First-principles data

Formula  Symmetry  System  Functional  Result  measured
AgAlSiO4  R3c  -  r2SCAN  high-frequency dielectric constant ε∞ 2.27; minimum optical phonon frequency at q = 0 31 cm^-1; maximum zone-center phonon frequency with LO-TO splitting 1133 cm^-1; mean polar phonon frequency 210 cm^-1  -
Sr2Sb2O7  Imma  -  HSEsol  calculated Eg^dir 3.88 eV; volumetric mass density 6.04 g/cc; formation energy with respect to competing phases -53 meV per atom  -
Bi3OTe3(20-21)  P63/m  -  r2SCAN+rVV10  surface energy γ 0.4 J/m2  -
Ni4Sb3Te5  R3  -  Eliashberg theory (on r2SCAN's linear response, with PBEsol's spin-orbit correction)  product λ⟨ω²⟩ of EPC constant and mean square phonon frequency in r2SCAN, with any SOC correction 86 meV²; ω_log (r2SCAN, with any SOC correction) 13.2 meV  -
wurtzite-kesterite Ag2ZnSiS4  -  -  ensemble Monte Carlo (on r2SCAN's valleys corrected by HSE06)  average electron velocity over the first 50 nm at 100 kV/cm 2.04 10⁷ cm/s; electron drift velocity under an applied field of 100 kV/cm 1.50 10⁷ cm/s  -
KRh4Sb12  Im-3  (301) surface  r2SCAN  surface energy γ 0.9 J/m2  -
spinel MnO2  -  -  r2SCAN+U  maximum atomic magnetic moment μ_max 2.70 Bohr magnetons; min(E_non-FM) − EFM 5 meV per magnetic atom  MnO2 (P42/mnm): ordered moment = 2.34 μB (for Mn)
Ga2AlN3  Imm2  -  r2SCAN  effective mass of electrons 0.24 mₑ  -
Cs3Na2Cl5  Immm  -  HSE06  calculated Eg^dir 6.04 eV; volumetric mass density 3.16 g/cc; formation energy with respect to competing phases 29 meV per atom  -
Ti2TaCo  Fm-3m  -  r2SCAN+rVV10  maximum atomic magnetic moment μ_max 1.39 Bohr magnetons; spontaneous magnetization 0.35 T; absolute spin polarisation at the Fermi level 39 %; min(E_non-FM) − EFM 36 meV per magnetic atom  -
HfNbFe4(111)  F-43m  -  r2SCAN  surface energy γ 2.6 J/m2  -
Rb2SnP2  Ibam  -  r2SCAN+rVV10  atomic volume 34 Å³/atom  -